Simulation summary

M06-HF predicts that antifluorite Mg2C (uniaxial strain ε = -1% along [111]) has a calculated energy band gap of 5.3 eV.

r²SCAN predicts that HgZnSeTe (space group Pmn21) has a mean atomic volume of 29 A^3/atom.

GGA-PBEsol gives ordered In0.8Al0.2P0.4Sb0.6 (space group Imm2) a formation energy from the elements of -0.1 eV per atom.

r²SCAN predicts that an atomically thin sheet of titanium chloride (TiCl3) (+4% uniaxial strain along the shortest lattice vector) has a calculated energy band gap of 0.5 eV.

mBJ predicts that Fr2PtF6 (space group Fm-3m) (remark: doubtful) has an electron effective mass m* of 8.89 m0.

HSE06+D3 predicts that CH4N2Se (space group P-421m) has a mean atomic volume of 14 A^3/atom.

MACE-MPA-0 (machine-learned potential) predicts that the V-Zn-Cd-In compound VZnCd2In3 (space group C2/m) has a mean atomic volume of 22 A^3/atom.

LDA gives plutonium silicide (PuSi2) (space group P6/mmm) (remark: not the ground state) a calculated energy band gap of 0.0 eV.

PBEsol+U predicts that hexagonal CsNiF3 (opposite spins on successive (0001) layers) has a largest single-site spin moment (m_max) of 1.732 μ_B. As measured, CsNiF3 (P63/mmc) has an ordered moment of 2.26 μB (for Ni, neutron diffraction).

r²SCAN+D3(BJ) predicts that C16H10ZnN4O2 (space group P-1) (at 2 GPa) has a direction-averaged hole mass mh (harmonic mean) of 1.821 m0.

r²SCAN predicts that Pb6S2SeTe3 (space group Pmmm) (+1.5% biaxial strain in the (001) plane) has an energy difference ΔE with respect to the unstrained lattice of 3.927 meV per atom and a mean biaxial stress (tension positive) of 1.301 GPa.

r²SCAN gives the Sc-Co-Pd-Zn compound Sc4Co2PdZn (space group R-3m) (opposite spins on successive (10-10) layers) an electronic density of states near the Fermi level (within about 0.4 eV) of 0.597 states/eV per atom and a largest single-site spin moment (m_max) of 1.307 μ_B.